LiCuZn₂ (space group Immm, no. 71) was studied in PET-OMat-S (machine-learned potential), where its Debye temperature derived from elastic moduli equals 320.8 K. In₅GaS₈ (space group I4̄, no. 82) (at 2 GPa) was studied in r²SCAN, where its dilatation ΔV/V equals -4.334 %. Cd₇Sn₃ (space group C2/m, no. 12) was studied in r²SCAN, where its DOS near E_F (about ±0.2 eV) equals 0.348 states/eV per atom. Within TM, C54-titanium disilicide is found to have a DOS near E_F (about ±0.2 eV) of 0.361 states/eV per atom. InAl₃P₄ (space group P4̄m2, no. 115) was studied in evGW0@r2SCAN, where its calculated minimum direct energy gap equals 2.427 eV. Cd₄PbS₅ (space group R3m, no. 160) (on the lattice of Cd4HgS5) was studied in r²SCAN, where its nearest-neighbor distance averaged over all atoms equals 2.524 Å and its average distance from the Pb site to its 4 nearest neighbors equals 2.777 Å. MgZnTe2 (space group P-4m2) (+1.2% uniaxial strain along [001]) was studied in PET-MAD-S 1.6 (machine-learned potential), where its mean κ_lat (T = 300 K) equals 15.10 W/mK, its κ_lat ⊥ c at room temperature equals 15.85 W/mK, its κ_ph ∥ c at room temperature equals 13.61 W/mK and its lattice thermal conductivity (κ_xx + κ_yy + κ_zz)/3 at room temperature with one isotope per element equals 15.82 W/mK. Within r²SCAN, Mg₃Zn₂O₅ (space group R3̄m, no. 166) (+1.6% biaxial strain in the (0001) plane) is found to have a strain energy E_s of 5.543 meV atom⁻¹ and an avg. in-plane stress (+ = tension) of 5.937 GPa. ZrNbBi (space group I4/mmm, no. 139) was studied in PBEsol, where its single-crystal elastic constant C33 equals 238.9 GPa, its single-crystal elastic constant C44 equals 15.79 GPa and its isotropic Poisson ratio (VRH) equals 0.399. PdNiGe (space group P4/nmm, no. 129) was studied in PBEsol, where its 300 K lattice-scattering resistivity in the basal plane equals 11.60 micro-ohm cm, its phonon-limited resistivity along the c axis at room temperature equals 12.49 micro-ohm cm, its electron-phonon coupling constant λ equals 0.119 and its electronic mean free path ℓ at room temperature equals 25.29 nm. Within r²SCAN, D019 WIr₃ is found to have a cell volume per atom of 14 Å^3/atom. In experiments on WIr3 (P63/mmc), the volume is 14.35 Å³/atom (diffraction). Within SG4, rock-salt HfC (space group Fm-3m) (+3% biaxial strain in the (111) plane) (remark: without LO-TO splitting) is found to have a maximum zone-center phonon frequency (no LO-TO splitting) of 425 cm-1. Within PBEsol, CdB₂O₄ (cadmium metaborate) (space group Cccm, no. 66) (+1.6% uniaxial strain along [100], other dimensions held) is found to have a strain energy E_s of 3.421 meV atom⁻¹ and a σ (uniaxial, tension positive) of 7.282 GPa. HfIrGe₂ (space group P4/nmm, no. 129) was studied in HSE06 (remark: without LO-TO splitting), where its maximum zone-center phonon frequency (no LO-TO splitting) equals 245 cm-1. Within HSE06, LiAg2Ga3O6 (space group C2/m) is found to have a cell volume per atom of 12 Å^3/atom. Pb₄SnS₃Se₂ (space group Imm2, no. 44) was studied in GW (G₀W₀@HSE06), where its calculated bandgap energy equals 0.4 eV. Sr₂PtH₄ (space group I4/mmm, no. 139) was studied in PBEsol, where its static relative permittivity equals 16. LuScB₂O₆ (space group R3̄, no. 148) (-0.5% uniaxial strain along [0001]) was studied in r²SCAN, where its calculated bandgap energy equals 5.0 eV. Zr4SeS (space group C2/m) was studied in HSE06, where its cell volume per atom equals 21 Å^3/atom. CaO (quicklime) (space group P6₃/mmc, no. 194) was studied in PBEsol, where its cell volume per atom equals 14 Å^3/atom. In experiments on CaO (Fm-3m), the volume is 13.92 Å³/atom (298 K, diffraction). Hg₂Zn₃S₃Te₂ (space group R3m, no. 160) was studied in PET-MAD-S 1.6 (machine-learned potential), where its single-crystal elastic constant C44 equals 18.66 GPa, its isotropic Poisson ratio (VRH) equals 0.329, its longitudinal wave speed c_L in a polycrystal equals 3.627 km/s, its v_t (polycrystal) equals 1.833 km/s and its Debye temperature derived from elastic moduli equals 207.8 K. Within GFN1-xTB (tight binding), InGa₅P₄As₂ (space group P3m1, no. 156) is found to have an incompressibility of 66 GPa. YRhH₆ (space group R3̄m, no. 166) was studied in rSCAN (remark: doubtful: it includes the strain energy of another functional's geometry), where its formation enthalpy equals -0.5 eV atom⁻¹. Within WC, Cu₂AgZn (space group P4/mmm, no. 123) (on the lattice of Pd2AgZn) is found to have a calculated bandgap energy of 0.0 eV. Within PET-MAD-S 1.6 (machine-learned potential), Rh6Al2B (space group Fm-3m) (remark: without LO-TO splitting) is found to have a maximum zone-center phonon frequency (no LO-TO splitting) of 714 cm-1. Li₄OBr₂ (space group I4/mmm, no. 139) was studied in HSE06, where its calculated minimum direct energy gap equals 6.183 eV. KBrCl₂ (space group R3̄m, no. 166) was studied in LDA (VWN), where its hole effective mass (harmonic mean over directions) equals 1.616 mₑ. Within PET-OMat-S (machine-learned potential), CsBe₄P₃ (space group P4/mmm, no. 123) is found to have a single-crystal elastic constant C44 of 29.55 GPa, an isotropic Poisson ratio (VRH) of 0.203, a longitudinal wave speed c_L in a polycrystal of 5.691 km/s, a v_t (polycrystal) of 3.475 km/s and a Debye temperature derived from elastic moduli of 442.7 K. RuCu₃Al₂ (space group Cmmm, no. 65) was studied in PBEsol, where its formation enthalpy equals -0.2 eV atom⁻¹. Ba2InSi3 (space group Cm) was studied in PET-OMat-S (machine-learned potential), where its formation enthalpy equals -0.3 eV atom⁻¹. In₃GaS₃Se₃ (space group R3, no. 146) (-2% biaxial strain in the (0001) plane) was studied in PBEsol, where its cell volume per atom equals 22 Å^3/atom. SnHf₂S₂Se₄ (space group C2, no. 5) was studied in r2SCAN+D3(BJ), where its calculated minimum direct energy gap equals 0.842 eV.